Simulation summary

HfWMo2N4 (P3m1), at 10 GPa
functional: PBEsol
volume per atom: 10.0 A^3/atom

Pt2O (P-3m1)
functional: PBE
volume per atom: 13.6 A^3/atom

W2PtAl5 (P4/mmm)
functional: PBEsol
volume per atom: 15.0 A^3/atom

CsCl-type MnPd
functional: PBEsol
remark: not the ground state
volume per atom: 14.5 A^3/atom
experiment: volume 15.63 Å³/atom (diffraction)

rock-salt SnTe (Fm-3m)
functional: LDA
volume per atom: 30.5 A^3/atom
experiment: volume 31.55 Å³/atom (diffraction)

KNbCl6 (F-43m), (001) biaxial strain, ε = +2.4%
functional: PBE+D3(BJ)
volume per atom: 29.8 A^3/atom

MoCrB8 (C2/m)
functional: PET-OMat-S (machine-learned potential)
volume per atom: 8.0 A^3/atom

KNbO3 (Amm2)
functional: r2SCAN
volume per atom: 13.3 A^3/atom
experiment: volume 12.94 Å³/atom (diffraction)

W6PtAl (Pm-3), (001) biaxial strain, ε = +1.5%
functional: EAM (force field)
volume per atom: 17.0 A^3/atom

FeMnNiPt (P4/mmm)
functional: MACE-MPA-0 (machine-learned potential)
volume per atom: 13.2 A^3/atom

Mg2CdZnO4 (P4mm), +1.6% uniaxial strain along [110]
functional: PW91
volume per atom: 11.1 A^3/atom

InGaSeS (P3m1), at 1 GPa
functional: PET-OMat-S+D3(BJ) (machine-learned potential)
volume per atom: 24.6 A^3/atom

ScSbGe2Te2 (P4mm), (001) biaxial strain, ε = +0.5%
functional: PET-MAD-S 1.6 (machine-learned potential)
volume per atom: 24.2 A^3/atom

PbSe (Cmcm)
functional: vdW-DF-cx
volume per atom: 28.6 A^3/atom
experiment: PbSe (Fm-3m): volume 28.67 Å³/atom (298 K, diffraction)

LaYAl2O6 (Imm2), ε_[001] = -4.5%, uniaxial
functional: PBEsol
volume per atom: 10.3 A^3/atom

NbSSe (R3m)
functional: PBE+D3(BJ)
volume per atom: 19.8 A^3/atom

wurtzite InN, ε_[0001] = +1.6%, uniaxial
functional: PBEsol+D3(BJ)
volume per atom: 15.3 A^3/atom
experiment: unstrained InN (P63mc): volume 15.39 Å³/atom (diffraction)

Ru6Ir (P-3m1), at 6 GPa
functional: PW91
volume per atom: 13.7 A^3/atom

Ni4B3 (C2/c), -3% biaxial strain in the (100) plane
functional: PET-OMAD-S (machine-learned potential)
volume per atom: 8.0 A^3/atom
experiment: unstrained Ni4B3 (C2/c): volume 8.52 Å³/atom (diffraction)

InGaBSb3 (Cm)
functional: PET-OMat-S (machine-learned potential)
volume per atom: 27.5 A^3/atom

ScTaO2 (Pnnm), (100) biaxial strain, ε = +0.5%
functional: PBEsol
volume per atom: 10.7 A^3/atom

Ce2ZrO6 (P-3m1)
functional: CHGNet 0.3.0+D3(BJ) (machine-learned potential)
volume per atom: 12.6 A^3/atom

InGa2AlP4 (Pm), ε_[001] = -1%, uniaxial
functional: GFN1-xTB (tight binding)
volume per atom: 22.8 A^3/atom

TiMo3S4Se4 (Pm)
functional: PBE+D3(BJ)
volume per atom: 18.7 A^3/atom

CuPt-ordered InGaSb2 (R3m), -1.5% biaxial strain in the (0001) plane
functional: PBEsol
volume per atom: 30.9 A^3/atom

t-Te, ε_[11-20] = -0.75%, uniaxial
functional: MACE-MPA-0+D3(BJ) (machine-learned potential)
remark: doubtful: it relaxed to a cell whose proportions differ from the given one's by over 8%
volume per atom: 30.8 A^3/atom
experiment: unstrained Te (P3221): volume 33.77 Å³/atom (diffraction)

HfTiSi4 (Amm2)
functional: SevenNet-0 (machine-learned potential)
volume per atom: 15.5 A^3/atom

Pt3Cd3Sn2 (Pm)
functional: MACE-MPA-0 (machine-learned potential)
remark: doubtful: it relaxed to a cell whose proportions differ from the given one's by over 8%
volume per atom: 20.5 A^3/atom

IrSi (Pm-3m)
functional: PW91
volume per atom: 13.6 A^3/atom
experiment: IrSi (Pnma): volume 13.99 Å³/atom (diffraction)

TiTaC2 (R-3m), ε_[1-100] = +1.6%, uniaxial
functional: PBEsol
volume per atom: 10.6 A^3/atom

ordered Mg0.75Zn0.25Se (P-43m)
functional: r2SCAN
volume per atom: 25.4 A^3/atom

NiPt (R-3m)
functional: AM05
volume per atom: 12.9 A^3/atom